- FeNiSi2Zr (I-4m2, #119): HSE06 hybrid DFT volume per atom 13.3 Å^3/atom
- AlBS4Zn (I-4, #82): HSE06 hybrid DFT calculated Eg 4.08 eV
- bismuthinite (bismuth trisulfide), -0.8% uniaxial strain along [001]: r2SCAN+D3(BJ)-ATM volume per atom 25.1 Å^3/atom [lab value: unstrained Bi2S3 (Pnma): volume 25.11 Å³/atom (diffraction)]
- GdGe2LiPt (I-4m2, #119): r2SCAN meta-GGA (remark: without LO-TO splitting) highest Γ-point phonon frequency 418 cm^-1
- CaCsP (P4/nmm, #129), +0.5% biaxial strain in the (001) plane: SCAN0 calculated minimum direct band gap 3.451 eV
- PtAg5 (P-6m2): EAM (force field) (remark: without LO-TO splitting) highest Γ-point phonon frequency 170 cm^-1
- zinc-blende aluminum monophosphide, -3% biaxial strain in the (111) plane: DFT (PBEsol) lowest zone-centre optic mode frequency (negative when imaginary) 453.0 cm^-1, relative permittivity εr (electronic contribution, averaged over directions) 8.323, average κL at 300 K 82.28 W/m-K, lattice contribution to the thermal conductivity normal to the c axis at 300 K 81.52 W/m-K, κL along the c axis at 300 K 83.81 W/m-K, lattice thermal conductivity (κxx + κyy + κzz)/3 at 300 K with one isotope per element 82.28 W/m-K [lab value: unstrained AlP (F-43m): thermal conductivity 0.9 W/(cm K) (300 K); unstrained AlP (cubic, F-43m): thermal conductivity 92 W/(m K); unstrained AlP (zinc-blende, F-43m): electronic permittivity 7.5; unstrained AlP (zincblende, F-43m): thermal conductivity 90 W/(m K) (298 K)]
- CsNaS (P42/mmc, #131): M08-SO calculated minimum direct band gap 3.617 eV
- C2HfTa (R-3m, #166): DFT (PBEsol) room-temperature resistivity 14.6 uOhm cm
- AlCuLa (P4/nmm, #129): r2SCAN meta-GGA volume per atom 21.2 Å^3/atom
- CaCs2STe (Ima2, #46): OFR2 calculated Eg 2.47 eV
- GeW (P213, #198), -4.5% uniaxial strain along [111]: DFT (PBEsol) calculated Eg 0.00 eV
- CuS2Sc (R-3m, #166): DFT (PBEsol) lowest zone-centre optic mode frequency (negative when imaginary) 71.25 cm^-1
- MgPb2S2Se (I4/mmm): SCAN directional harmonic mean hole mass ⟨1/mh*⟩⁻¹ 0.399 m₀
- ilmenite lithium metaniobate, +1% biaxial strain in the (0001) plane, other dimensions held: r2SCAN meta-GGA elastic strain energy 2.288 meV atom⁻¹, avg. in-plane stress (+ = tension) 3.229 GPa
- AuNi5 (P4/mmm, #123): r2SCAN meta-GGA magnetic moment per atom 0.60 μ_B/atom
- Y2RuAgC (P4/mmm): r2SCAN meta-GGA volume per atom 19.3 Å^3/atom
- Cl6Mo (P-31m, #162), at 0.5 GPa: rVV10 lowest zone-centre optic mode frequency (negative when imaginary) 74.61 cm^-1
- Cd3MgS3Se (P3m1, #156), at 2 GPa: r2SCAN meta-GGA (remark: without LO-TO splitting) highest Γ-point phonon frequency 333 cm^-1
- titanite-type CaGe2O5 (C2/c, #15), +2% biaxial strain in the (001) plane, other dimensions held: rigid-ion Morse (force field) elastic strain energy 8.996 meV atom⁻¹, avg. in-plane stress (+ = tension) 5.788 GPa
- Cl6SrTh (R-3, #148), +0.75% shear strain between [11-20] and [0001]: DFT (PBEsol) static dielectric constant ε0 7.5
- AuCoIn3 (P3m1, #156), at 6 GPa: r2SCAN meta-GGA density of states within about 0.2 eV of the Fermi energy 0.298 states/eV per atom, polarization-averaged intraband plasma energy 4.382 eV, ab-plane unscreened plasma frequency 4.823 eV, ħω_p,c 3.329 eV, product of resistivity and electron mean free path, averaged over directions 18.76 10⁻¹⁶ Ω m², ρλ perpendicular to the c-axis 15.66 10⁻¹⁶ Ω m²
- ZrAuZnSn (Pmmm): LDA+SOC (remark: doubtful: it includes the strain energy of another functional's geometry) E_form -0.45 eV/atom
- Zr3IrCu2Zn3 (P-62m): DFT (PBEsol) lowest zone-centre optic mode frequency (negative when imaginary) 73.20 cm^-1
- Br2HLu (P63/mmc, #194): HSE06+D3(BJ) calculated minimum direct band gap 4.630 eV, directional harmonic mean hole mass ⟨1/mh*⟩⁻¹ 0.958 m₀
- PS4Sc4 (I4/m, #87): DFT-LDA density of states within about 0.2 eV of the Fermi energy 0.290 states/eV per atom
- CuAu-type silver indium disulfide: PBEsol+D3(BJ) volume per atom 23.1 Å^3/atom [lab value: AgInS2 (R-3m): volume 19.76 Å³/atom (diffraction)]
- AgAlCuS4Sc (I-4, #82): r2SCAN meta-GGA electron effective mass m* 1.62 m₀
- As4CoRh3 (Pm, #6): PET-OMat-S (machine-learned potential) E_form -0.41 eV/atom
- KLaRbS3TeY (Pm, #6): HSE06 hybrid DFT E_form -1.96 eV/atom
- SiO2 (P6322), +0.8% uniaxial strain along [0001]: r2SCAN meta-GGA (remark: without LO-TO splitting) highest Γ-point phonon frequency 1251 cm^-1 [lab value: unstrained SiO2 (rutile (stishovite), P42/mnm): highest zone-centre phonon 967 cm⁻¹ (Raman scattering)]
- ilmenite nickel titanium oxide, +1.5% uniaxial strain along [1-100]: DFT (PBEsol) (remark: not the ground state) magnetic moment per atom 0.40 μ_B/atom [lab value: unstrained NiTiO3 (R-3): saturation moment per atom 0.446 μB (in a saturating field, 1.5 K, pulsed-field magnetisation)]